Simulation summary

When a sheet of NbSe2 [P63/mmc] (1 layer) is calculated with PBE+D3(BJ), the cleavage energy is 0.64 J/m2.
When the point defect S<sub>N</sub> in ZrN [P-3m1, #164] (sublattice concentration 1/18) is calculated with PBEsol, the substitution energy is 1.49 eV.
When the (10-10) facet of hexagonal LiIO<sub>3</sub> (film 9.4 angstroms in thickness) is calculated with PBEsol, the calculated band gap is 3.64 eV. Experimentally, bulk LiIO3 (P63) has a band gap of 4.0 eV (room-temperature experimental gap).
When the (010) facet of WMo [Cmmm, #65] (film 6.7 angstroms in thickness) is calculated with PBE+rVV10L, the work function is 4.90 eV.
We ran PBE+D3 on the (11-20) facet of Mg<sub>2</sub>AsI [R3m, #160] (film 4.5 angstroms in thickness) (remark: doubtful: it includes the strain energy of another functional's geometry) and found that its surface energy is 0.40 J/m2.
We ran PBEsol on the (100) surface of WMoSi4 [C2/m] (7.8 Å film) and found that its calculated band gap is 0.00 eV.
We ran LDA on a sheet of Ga3Te2Se [Cm] (2 layers) (remark: doubtful) and found that its electron affinity is 4.16 eV.
When the (010) facet of RuNi<sub>3</sub>N [C2/m, #12] (film 11.8 angstroms in thickness) is calculated with PBE, the mean distance to the nearest neighbour is 1.876 Å, the distance between the film's outermost nuclei is 11.43 Å and the shortest distance between two atoms is 1.770 Å.
When the point defect v<sub>Mn</sub><sup>×</sup> in ilmenite-type MnSnO<sub>3</sub> (40-atom supercell) is calculated with r2SCAN, the mean outward shift of the defect site's first shell of neighbours is 0.146 Å and the largest shift of a host atom is 0.224 Å.
We ran r2SCAN+rVV10 on a free-standing 2D crystal of Bi<sub>3</sub>SbSeTe<sub>5</sub> [Cm, #8] (1-layer slab) and found that its energy of formation is -0.19 eV/atom.
When the (110) facet of Ti<sub>2</sub>CN [P4/mmm, #123] (film 6.4 angstroms in thickness) is calculated with PBEsol (remark: doubtful: it includes the strain energy of another functional's geometry), the surface energy is 1.68 J/m2.
We ran PBEsol on the point defect v<sub>Sb</sub><sup>×</sup> in B<sub>2</sub>AsSb [R3m, #160] (28-atom cell, μ<sub>i</sub> = μ<sub>i</sub>(pure element)) and found that its defect formation energy is 4.81 eV.
We ran r2SCAN on the point defect v<sub>Ge</sub><sup>×</sup> (site 1 of 4) in Sn<sub>5</sub>Ge<sub>7</sub> [C2, #5] (Sn-rich case, periodic cell with 24 atoms) (remark: doubtful: the reference from which the result counts may be unsound) and found that its defect formation energy is 1.80 eV.
When RuCo4 [C2/m] is calculated with vdW-DF-C09, the density of states within about 0.2 eV of the Fermi level is 1.517 states/eV per atom, the spin polarisation near the Fermi level is -18.15 % and the largest spin moment on one atom is 1.246 μB.
We ran r2SCAN on a neutral P vacancy (next to 3 Ga and 1 In) in CuPt-ordered InGaP2 [R3m] (28-atom cell, from the pure elements) and found that its defect formation energy is 3.56 eV.
When the (110) facet of BiTaO<sub>4</sub> [I4<sub>1</sub>/amd, #141] (film 10.6 angstroms in thickness) is calculated with HSE06@PBE, the ionization energy is 8.39 eV.
When the (110) facet of β-Co (film 6.1 angstroms in thickness) is calculated with LDA, the work function is 3.95 eV. As measured, Co (fcc, Fm-3m) has a work function of 5 eV.
When a free-standing 2D crystal of BiNbC<sub>2</sub> [R3m, #160] (4 layers thick) is calculated with PBE+D3(BJ), the cleavage energy is 0.66 J/m2.
We ran PBEsol on the point defect Zn<sub>Al</sub> (site 1 of 5) in InAl<sub>5</sub>As<sub>6</sub> [Cm, #8] (doped with 6.67% zinc) and found that its lattice constant a is 15.08 Å, its lattice constant b is 4.037 Å, its lattice constant c is 9.678 Å, its mean distance from the doped site to its 4 nearest neighbours is 2.447 Å and its change in volume per atom is -0.269 %.
We ran r2SCAN on the (100) facet of CsCNS [Pnma, #62] (film 12.3 angstroms in thickness) and found that its surface energy is 0.14 J/m2.
We ran LDA on a free-standing 2D crystal of TaS<sub>2</sub> and found that its density of states within about 0.4 eV of the Fermi level is 0.438 states/eV per atom.
When the (110) facet of TiNbRu<sub>2</sub> [Fm-3m, #225] (film 6.6 angstroms in thickness) is calculated with SevenNet-0 (machine-learned potential), the surface energy is 1.52 J/m2.
When TiSn<sub>2</sub>SiO<sub>8</sub> [C2/m, #12] is calculated with PBE, the mean distance from Sn to its 6 nearest neighbours is 2.074 Å.
We ran r2SCAN on the (010) facet of Ta<sub>2</sub>O<sub>5</sub> [Pmmn, #59] (film 6.6 angstroms in thickness) and found that its electron affinity is 3.49 eV. In the lab, Ta2O5 (phase not stated) shows an electron affinity of 3.3 eV.
When a neutral Ag vacancy in BaAgAs [P63/mmc] (24-atom cell, from the pure elements) is calculated with LAK (remark: doubtful: it includes the strain energy of another functional's geometry), the defect formation energy is 0.45 eV.
We ran PBE on SnSiO<sub>4</sub> [F222, #22] and found that its energy of formation is -2.02 eV/atom.
When FeS [Pnma, #62] is calculated with WC, the energy of formation is -0.45 eV/atom. Experiment gives FeS (α, P-62c) a formation enthalpy of -100 kJ/mol (298 K).
We ran PBEsol on Sn<sub>2</sub>Ge<sub>3</sub>Se<sub>2</sub>Te<sub>2</sub>S [Cm, #8] (remark: doubtful: the cell and its end members may not have kept one structure) and found that its energy of mixing from Sn2Ge3Se2Te3 and Sn2Ge3Se2S3 in the Cm structure is 6.676 meV/atom.
When a film with its surfaces parallel to the (100) planes of WGeSi (thickness of about 8 Å, with substitution of the outermost Ge by Pt) is calculated with PBEsol, the density of states within about 0.2 eV of the Fermi level is 0.736 states/eV per atom.
We ran PBEsol on HfMoAs4 [Cm] and found that its lattice constant a is 9.327 Å, its lattice constant b is 3.354 Å, its lattice constant c is 7.838 Å, its density is 8.894 g/cm³, its mean distance to the nearest neighbour is 2.593 Å and its β of the conventional cell is 119.0 °.
We ran PBE on the (001) facet of α-ZnP<sub>2</sub> (film 4.6 angstroms in thickness) and found that its electron affinity is 3.45 eV.
When the point defect v<sub>S</sub><sup>×</sup> in a sheet of WS<sub>2</sub> (36-atom supercell) is calculated with PBE, the height between the outermost atoms is 3.263 Å, the mean outward shift of the defect site's first shell of neighbours is -0.021 Å and the largest shift of a host atom is 0.094 Å.